Computed values

InS in P-6m2 by PBE+D3(BJ) → atomic volume 26.0 Å³ per atom; vs experiment: InS (Pnnm): volume = 23.29 Å³/atom (diffraction)
monoclinic Sn2GeSi7 in Cm, -2% biaxial strain in the (010) plane by GGA-PBE → atomic volume 22.7 Å³ per atom
cubic CsSb2Se6 in Fd-3m, at 1.5 GPa by CHGNet 0.3.0 (machine-learned potential) → atomic volume 32.1 Å³ per atom
monoclinic MnZn5O6 in Cm by r2SCAN meta-GGA (remark: not the ground state) → atomic volume 12.0 Å³ per atom
tetragonal NaTaSO2 in P4/mmm, +1% biaxial strain in the (110) plane by DFT-LDA → atomic volume 15.1 Å³ per atom
cubic AlGa3P4 in P-43m, +1.5% biaxial strain in the (001) plane by PET-OMAD-S (machine-learned potential) → atomic volume 20.5 Å³ per atom
PbCdSeTe in R3m, +1.5% uniaxial strain along [11-20] by SevenNet-0 (machine-learned potential) → atomic volume 29.2 Å³ per atom
rhombohedral Mg5Zn2O7 in R-3m, +3% uniaxial strain along [11-20] by rigid-ion Morse (force field) → atomic volume 9.5 Å³ per atom
γ-TiAl in P4/mmm, +1% uniaxial strain along [100] by MACE-MPA-0 (machine-learned potential) → atomic volume 16.2 Å³ per atom
orthorhombic FePtPdNi in Pmmm by EAM (force field) → atomic volume 12.9 Å³ per atom
trigonal AuBSe2 in P3m1, -3% biaxial strain in the (0001) plane by PBE+D3(BJ) → atomic volume 18.0 Å³ per atom
rock salt GeSe in Fm-3m, -1.5% biaxial strain in the (001) plane by MACE-MPA-0 (machine-learned potential) → atomic volume 22.1 Å³ per atom; vs experiment: unstrained GeSe (Pnma): volume = 22.57 Å³/atom (diffraction)